Crystal	Symmetry	Case	Method	Result	measured
orthorhombic GaInS2Se	Cmc21	-2.25% strain applied along the [010] axis	r2SCAN+rVV10	strain-induced change in total energy 1.419 meV atom⁻¹; uniaxial stress σ (positive in tension) -0.908 GPa	-
rhombohedral HfNbCN	R3m	-	HSE06 hybrid DFT	enthalpy of formation -1.20 eV atom⁻¹	-
monoclinic ZnMgGe2As4	Pc	-	HSE06 hybrid DFT	maximum phonon frequency at Γ (simulation cell) 306.2 1/cm; formation energy referenced to the Pna21 phases of ZnGeAs2 and MgGeAs2 6.863 meV atom⁻¹	-
trigonal In4P2AsSb	P3m1	-	CAM-B3LYP	theoretical E_g (direct) 2.452 eV	-
orthorhombic Cu2SiS3	Cmc21	+2.25% isotropic strain within the (010) plane	r2SCAN meta-GGA	length of lattice vector a 11.15 angstrom; lattice parameter b 6.243 angstrom; unit cell dimension c 6.178 angstrom; ρ 3.880 g/cc; mean nearest-neighbour distance 2.186 angstrom; d_min(Cu–first shell) 2.292 angstrom	Cu2SiS3 (high-temperature form, Cmc21): a = 3.684, c = 6.004 Å (298 K, on the paper's own axes); unstrained Cu2SiS3 (high-temperature form, Cmc21): density = 3.81 g/cm³
trigonal ZnMg5S2Te4	P3m1	-	r2SCAN meta-GGA	cell volume per atom 29.0 Å³ per atom	-
triclinic Al2Cu2TeSeS2	P1	-	HSE06 hybrid DFT	maximum phonon frequency at Γ (simulation cell) 423.0 1/cm; formation energy referenced to the C2 phases of Cu2Al2SeS3 and Cu2Al2Te3Se 24.45 meV atom⁻¹	-
delafossite ScCuO2	R-3m	-3.6% uniaxial strain along [0001]	AK13	theoretical E_g (direct) 2.715 eV	unstrained ScCuO2 (3-layer polytype, R-3m): optical gap = 3.88 eV (powder, UV-vis absorption spectra)
tetragonal GaPd5P	P4/mmm	-	DFT (PBEsol)	enthalpy of formation -0.61 eV atom⁻¹	-
α-quartz SiO2	-	-	r2SCAN meta-GGA	orientationally averaged electronic relative permittivity ε_r,∞ 2.383; direction-averaged n(0) 1.544; n_e − n_o 0.009	electronic permittivity = 2.4 (α-quartz), refractive index = 1.55 (quartz, visible range), size of the birefringence = 0.009 (quartz, approximate value)
NiCu4Sn	F-43m	-	DFT (PBEsol)	enthalpy of formation 0.07 eV atom⁻¹	-
Zr5TaAu2	P-4m2	-	r2SCAN meta-GGA	density of states within about 0.2 eV of the Fermi energy 0.771 states/eV per atom	-